Simulation summary

Calculations on AlLaSe3 in No. 12 with DSH yield a computed widest gap near the Fermi level of 2.330 eV and a computed gap between filled and empty levels of 2.330 eV.

Calculations on Sn2InAg12 in No. 87 with DFT (LDA) yield a density of states within about 0.4 eV of the Fermi level of 0.271 states/eV per atom.

Calculations on SrNiAs2 in Cmcm with r²SCAN-L (remark: doubtful: it includes the strain energy of another functional's geometry) yield a formation energy of -0.76 eV per atom.

Calculations on a Sn substitutional on Ga in ordered Zr2Ga0.5Al0.5 in No. 124 (on 1 of 4 sublattice sites) with DFT (r2SCAN) yield a density of states within about 0.4 eV of the Fermi level of 0.972 states/eV per atom.

With r²SCAN+rVV10, we obtain for an Ag substitutional on Cu in CuAuMg4 in No. 97 (on 1 of 4 sublattice sites) a density of states within about 0.4 eV of the Fermi level of 0.334 states/eV per atom.

With r²SCAN+SOC, we obtain for a neutral H interstitial defect in Pt2NbMg in No. 123 (cell size N_atoms = 32) a density of states within about 0.4 eV of the Fermi level of 0.399 states/eV per atom.

Calculations on the (10-10) surface of Zr2Ga in P63/mmc (16.7 Å film) with DFT (LDA) yield a density of states within about 0.2 eV of the Fermi level of 1.204 states/eV per atom.

With AM05, we obtain for a neutral Si-on-Te antisite (next to 2 Cu and 2 Si) in Cu2SiTe3 in Cm (30-atom cell, from the pure elements) (remark: doubtful: it includes the strain energy of another functional's geometry) a formation energy of 0.85 eV.

With DFT (r2SCAN), we obtain for Ni2CoW in No. 139 a formation energy of 0.04 eV per atom.

With DFT (r2SCAN), we obtain for MnSeF in P3m1 a computed band gap of 0.00 eV.

Calculations on FrCuF3 in I4/mcm with DFT-PBEsol (remark: without LO-TO splitting) yield a highest zone-center phonon of 541 cm⁻¹.

Calculations on the (11-20) surface of CsSrBr3 in R3c (16.7 Å film) with PBEsol+D3(BJ) yield an electron affinity of 2.11 eV.

With PET-OMat-S (machine-learned potential), we obtain for VW8 in I4/mmm (remark: without LO-TO splitting) a highest zone-center phonon of 280 cm⁻¹.

Calculations on the In3P2As(10-10) surface in No. 186 (thickness t = 3.6 Å) with DFT-PBEsol yield an ionization energy of 5.15 eV.

With DFT (r2SCAN), we obtain for silver antimony disulfide (AgSbS2) in No. 13 a volume of 22.3 Å³ per atom. Experimentally, AgSbS2 (C2/c) has a volume of 23.17 Å³/atom (diffraction).

Calculations on a nanosheet of Sn2NbS6 in No. 162 (1-layer-thick film) with rVV10 (remark: doubtful: the cells may differ in a second way, such as a distortion that only some of them made, so their differences needn't come from the stated change) yield a work function of 6.29 eV.